First-principles data

1. antiferrodistortive europium titanate: MACE-MPA-0 (machine-learned potential) cell volume per atom 12 A^3/atom; vs observed: EuTiO3 (Pm-3m): volume = 11.91 Å³/atom (diffraction)
2. SnSb2Te4, two-dimensional (2D) nanosheet, +1.2% in-plane biaxial strain: DFT-PBE mean distance to the closest neighbouring atom 3.091 Å, thickness between the outermost atoms 11.01 Å, shortest Sn–neighbor distance in the first coordination shell 3.176 Å, longest center-to-vertex distance in the Sn coordination polyhedron 3.176 Å
3. Li5PS4Cl2 in Amm2: TPSS calculated electronic band gap 2.9 eV
4. HfSnSeS3, two-dimensional (2D) nanosheet, -0.8% in-plane uniaxial strain perpendicular to the shortest lattice vector: DFT-PBE lattice parameter along the a axis 7.400 Å, b-axis length 12.94 Å, mean distance to the closest neighbouring atom 2.585 Å, thickness between the outermost atoms 3.284 Å, shortest Sn–neighbor distance in the first coordination shell 2.581 Å, longest center-to-vertex distance in the Sn coordination polyhedron 2.685 Å
5. Mg5S3Se2 in R3m, No. 160: DFT (LDA) E_form -1.3 eV atom⁻¹
6. Ta2PdS6, two-dimensional (2D) nanosheet: DFT (r2SCAN) calculated electronic band gap 0.0 eV
7. Ge3BiSb5Te12, two-dimensional (2D) nanosheet: DFT (r2SCAN) calculated electronic band gap 0.9 eV
8. AuCu3-type YSn3 in Pm-3m: DFT-PBEsol lowest zone-center optical phonon frequency (negative if imaginary) 74.68 1/cm
9. Hf2SnGeO8 in P2/m, No. 10: DFT-PBEsol E_form -2.7 eV atom⁻¹
10. Co2PdNi2 in R-3m, No. 166, +2% biaxial strain parallel to (0001): DFT (r2SCAN) magnetization M 1.1 Bohr magnetons per atom
11. ilmenite-type zinc metatitanate, +0.8% axial strain in the [11-20] direction: DFT-PBE cell volume per atom 11 A^3/atom
12. cesium silver bismuth bromide double perovskite, -2.4% biaxial strain parallel to (001): r2SCAN+rVV10 calculated lowest direct band-gap energy E_dir 2.583 eV; vs observed: Cs2AgBiBr6 (Fm-3m): smallest direct gap = 2.5 eV (film, optical absorption)
13. zinc metasilicate in Ibam, No. 72, -1.5% biaxial strain parallel to (001): PET-OMAD-S (machine-learned potential) cell volume per atom 13 A^3/atom; vs observed: unstrained ZnSiO3 (C2/c): volume = 11.05 Å³/atom (diffraction)
14. rhodochrosite (manganese carbonate): SCAN (remark: not the ground state) maximum site-projected spin moment 4.583 μB; vs observed: ordered moment = 5 μB (calcite, for Mn)
15. Y3InGaN5 in R3m: DFT-PBE me* 0.43 m_e
16. Hf2GeSiO8 in I-4, No. 82, -1.5% axial strain in the [100] direction: DFT-PBEsol (remark: doubtful) me* 1.20 m_e
17. PbSi4CGe4 in R3m, No. 160: MACE-MPA-0 (machine-learned potential) E_form 0.4 eV atom⁻¹
18. VMo4Si10 in I4/mmm, No. 139: DFT-PBEsol cell volume per atom 13 A^3/atom
19. Ba3Au2 in R-3, No. 148, at a pressure of 3 GPa: DFT-PBEsol (remark: doubtful) mean distance to the closest neighbouring atom 3.211 Å, longest center-to-vertex distance in the Ba coordination polyhedron 3.893 Å
20. tin carbide in P63mc, No. 186: HSE06@PBE calculated electronic band gap 1.6 eV
21. WFe in Cmmm, No. 65, -2.4% biaxial strain parallel to (001): DFT-PBEsol density of states N(E) averaged over approximately EF ± 0.4 eV 0.797 states/eV per atom, maximum site-projected spin moment 1.900 μB, strain energy Es 27.30 meV per atom, average in-plane stress (tensile positive) -14.29 GPa
22. Na2FeCoAs2 in P-4m2: PET-OMat-S (machine-learned potential) (remark: without LO-TO splitting) top zone-centre optical mode 280 1/cm
23. TiNiCu2Al8 in P422, No. 89, +2.4% biaxial strain parallel to (110): DFT-PBEsol (110) out-of-plane strain -2.394 %
24. SiSn in R3m, No. 160: SevenNet-0 (machine-learned potential) cell volume per atom 28 A^3/atom
25. MgZn2O3 in I-4m2, +1.2% biaxial strain in the (001) plane: SevenNet-l3i5 (machine-learned potential) cell volume per atom 12 A^3/atom
26. Sr2HfSnSe6 in P4/mmm, No. 123, at a pressure of 2.5 GPa: DFT-PBE density of states N(E) averaged over approximately EF ± 0.2 eV 0.454 states/eV per atom
27. Mn3IrAl3Sn in P-6m2, No. 187, -0.8% biaxial strain parallel to (0001): DFT-PBE magnetization M 0.7 Bohr magnetons per atom
28. PbSiAs2 in R3m, No. 160, at a pressure of 1.5 GPa: r2SCAN+D3(BJ) ΔV/V0 -5.673 %
29. AgCuF2 in P4/mmm, No. 123: DFT-PBE (remark: doubtful) density of states N(E) averaged over approximately EF ± 0.2 eV 0.419 states/eV per atom
30. β-copper(I) tetraiodomercurate(II), +2.4% biaxial strain parallel to (100): MACE-MPA-0 (machine-learned potential) strain energy Es 2.343 meV per atom, average in-plane stress (tensile positive) 0.434 GPa
31. YFeGa in Pnma, No. 62: DFT-PBE lattice parameter along the a axis 7.126 Å, b-axis length 4.306 Å, unit-cell parameter c 7.340 Å
32. Mg2ZnO3 in P-3m1, No. 164, (0001) biaxial strain, ε∥ = +2%, ε⊥ = 0: PET-OMat-S (machine-learned potential) lowest zone-center optical phonon frequency (negative if imaginary) 120.5 1/cm